compound; space group; case; functional; volume [Å³ per atom]; experiment
hexagonal CaMgPH; P63mc; -; MACE-MPA-0 (machine-learned potential); 19; -
trigonal V3Mo2Cr4; P-3m1; -; r²SCAN; 13; -
Ba3Cu6SiGe2; C2/m; +2.25% biaxial strain in the (001) plane; GGA-PBEsol; 22; -
rhombohedral BeMg4S5; R3m; -; r²SCAN; 21; -
cubic antiperovskite Ba3SnO; -; (001) biaxial strain, ε = +3%; GGA-PBEsol; 33; unstrained Ba3SnO (Pm-3m): volume 32.34 Å³/atom (diffraction)
monoclinic MgZn3Hg2S2Se4; Cm; -; PET-OMat-S+D3(BJ) (machine-learned potential); 24; -
triclinic Ag4TeSeS6; P1; -; GAM; 26; -
tetragonal Nb2Si3C5; I-4m2; -; r²SCAN; 12; -
tetragonal PbCdS2; P4/mmm; -; r²SCAN; 24; -
Na2MgC2O6; R-3; -; MACE-MPA-0 (machine-learned potential); 11; volume 10.52 Å³/atom (diffraction)
spinel silicon nitride; -; (111) biaxial strain, ε = +3%; TM; 9; unstrained Si3N4 (P63/m): volume 10.39 Å³/atom (150 K, diffraction)
TaGeW2Si2; Amm2; at 10 GPa; HSE; 14; -
Zr3PdNi3P4; Pm; -; SOGGA; 15; -
Ga7P2Bi2Sb3; R3m; at 2 GPa; r²SCAN; 26; -
cubic Pb7SnSe8; Fm-3m; (001) biaxial strain, ε = +0.5%; HSE; 29; -
tetragonal Na2SnBrI3; I4mm; under 3 GPa; r²SCAN; 37; -
cubic Ba2TiSnO6; Fm-3m; -; PET-OMat-S+D3(BJ) (machine-learned potential); 14; -
trigonal LaCuSeSO8; P3m1; -; GGA-PBEsol; 14; -
tetragonal CoIrAgAl3; I4/mmm; -; GGA-PBEsol; 14; -
orthorhombic Mg14Si5O24; Pbam; (001) biaxial strain, ε = -1%; HSE; 10; unstrained Mg14Si5O24 (Pbam): volume 9.72 Å³/atom (diffraction)
InGa3PSb3; Pmm2; -; PET-MAD-S 1.6 (machine-learned potential); 28; -
SiH2Br2; C2/c; at 4 GPa; HSE06+D3; 18; -
orthorhombic YSiNO2; Imma; -; GGA-PBEsol; 9; YSiNO2 (Cmcm): volume 12.95 Å³/atom (diffraction)
tetragonal NaAgZnSnS4; I-4; (100) biaxial strain, ε = +1%; GGA-PBEsol; 23; -
BaMn2PAs; I4mm; -; MACE-MPA-0 (machine-learned potential); 19; -
monoclinic C10H4Cl4N2O2; C2/c; -; rVV10; 13; volume 13.57 Å³/atom (173 K, diffraction)
orthorhombic Nb5Ag; Cmmm; +1.6% [001] uniaxial strain; SevenNet-l3i5 (machine-learned potential); 18; -
trigonal BaHfAs2O8; P-3m1; -; MACE-MPA-0+D3(BJ) (machine-learned potential); 16; -
cubic CaLaAuCd; F-43m; -; GGA-PBEsol; 26; -
cubic ReFe2Si; Fm-3m; -; GGA-PBEsol; 12; -
Cs2NaRhF6; Fm-3m; -; HSE; 17; -
La3Co2NiSn3; P-62m; -; GGA-PBEsol; 21; -